1. CaCu4Al8 in I4/mmm: r2SCAN meta-GGA pressure coefficient of the highest-frequency mode 6.6 cm-1/GPa, mode gamma of the highest-energy phonon 1.80, smallest Gruneisen parameter of phonon modes at 50 cm-1 and above 0.89, K 104 GPa
2. AlIn3As4 in P-43m, As 3d5/2 core level: HSE06 hybrid DFT binding energy with respect to the top of the valence band 39.67 eV
3. ilmenite-type MnNiO3: r²SCAN+U phonon free energy at 50 K 77 meV/atom, phonon free energy at 100 K 76 meV/atom, phonon free energy at 200 K 71 meV/atom, phonon free energy at 298 K 59 meV/atom, phonon free energy at 600 K -11 meV/atom, phonon free energy at 1000 K -158 meV/atom
4. Ta2Se in P4/nmm: r2SCAN meta-GGA temperature coefficient of resistance (TCR) at room temperature 0.35 % per K, resistivity ρ at T = 77 K 27 uOhm cm, 8 nm wire resistivity at room temperature along the best of three axes 130 uOhm cm, electronic mean free path λ at room temperature weighted by contribution to the current 2.4 nm, transport relaxation time τtr (Drude model, 300 K) 4.6 fs, electronic heat conductivity λe at room temperature by the Wiedemann–Franz–Lorenz law 5.2 W/mK
5. Fe3(PO4)2(OH)2 in P21/c, at 300 K: r²SCAN+U median heat-carrier MFP 14 nm, median phonon group velocity (heat-carrying modes) 3.3 km s⁻¹, median phonon lifetime (heat-carrying modes) 4.1 ps
6. La3BS6 in Cmc2_1: r2SCAN meta-GGA average frequency weighted by the La partial VDOS 108 1/cm, average frequency weighted by the B partial VDOS 517 1/cm, average frequency weighted by the S partial VDOS 230 1/cm
7. BiLaS3 in P2_1/m, hole transport: r²SCAN + spin-orbit coupling (remark: The undoped crystal's own electrons and holes change the coefficient by 10 μV/K or more up to 10¹⁸ per cm³ at 900 K, and the second set's often at heavier doping and lower temperature too. Those values hang on the gap, and on giving electrons and holes the same relaxation time. r2SCAN usually makes a gap too narrow. HSE06 gives these bands a gap of 1.32 eV) largest ratio of power factor to scattering time at room temperature 10 ×10¹⁰ W/(m K² s), largest ratio of power factor to scattering time at 600 K 18 ×10¹⁰ W/(m K² s), largest ratio of power factor to scattering time at 900 K 23 ×10¹⁰ W/(m K² s)
8. Mo2Ba3O9 in R-3c: r2SCAN meta-GGA Froehlich coupling parameter of the electron polaron 7.32, hole Fröhlich coupling constant 8.22, averaged LO-phonon energy ELO 46 meV
9. Ba2Cu2VF12 in P-1: r²SCAN+U and HSE06 ε(0) 10.3
10. SnHfF6 in Fm-3m: r2SCAN meta-GGA (remark: has imaginary modes) electronic contribution to the dielectric constant 2.26, ionic dielectric constant 10.9, refractive index 1.50, linear birefringence 0.000, optical reflectivity at photon energies below Eg 0.041, electronic polarizability 12.1 Å³ per formula unit
11. YBi2O4I in P4/mmm: r2SCAN meta-GGA average volume per atom 18.5 A^3/atom [measured: volume 18.14 Å³/atom (diffraction)]
12. Sn5O10P2 in P-1: r2SCAN meta-GGA rms displacement of Sn along the a axis at 298 K 0.126 Å, RMS atomic displacement (Sn, b axis, 298 K) 0.127 Å, r.m.s. amplitude of thermal vibration of Sn along the c-axis at T = 298 K 0.143 Å, rms displacement of P along the a axis at 298 K 0.125 Å, RMS atomic displacement (P, b axis, 298 K) 0.111 Å, r.m.s. amplitude of thermal vibration of P along the c-axis at T = 298 K 0.118 Å
13. 3R beta-CuSCN, n-type conduction: r²SCAN + spin-orbit coupling largest ratio of power factor to scattering time at room temperature 31 ×10¹⁰ W/(m K² s), largest ratio of power factor to scattering time at 600 K 67 ×10¹⁰ W/(m K² s), largest ratio of power factor to scattering time at 900 K 89 ×10¹⁰ W/(m K² s)
14. ZnCdTe2 in Cm, n-type conduction: HSE06 + spin-orbit coupling thermoelectric power at room temperature and a carrier density of 1e+18 cm⁻³ -220 uV/K, thermoelectric power at room temperature and a carrier density of 1e+19 cm⁻³ -74 uV/K
15. AuLaBaTe3 in Cmcm: r²SCAN + spin-orbit coupling (remark: The undoped crystal's own electrons and holes change the coefficient by 10 μV/K or more up to 10¹⁸ per cm³ at 900 K, and the second set's often at heavier doping and lower temperature too. Those values hang on the gap, and on giving electrons and holes the same relaxation time. r2SCAN usually makes a gap too narrow. HSE06 gives these bands a gap of 1.17 eV) electrical conductivity per relaxation time σ/τ of the undoped material at 600 K 0.00028 ×10¹⁸ per Ω m s, electrical conductivity per relaxation time σ/τ of the undoped material at 900 K 0.012 ×10¹⁸ per Ω m s
16. BiYSe3 in P2_1/m, n-type conduction: HSE06 + spin-orbit coupling thermoelectric power at 900 K and a carrier density of 1e+18 cm⁻³ -563 uV/K, thermoelectric power at 900 K and a carrier density of 1e+19 cm⁻³ -386 uV/K, thermoelectric power at 900 K and a carrier density of 1e+20 cm⁻³ -201 uV/K, thermoelectric power at 900 K and a carrier density of 1e+21 cm⁻³ -54 uV/K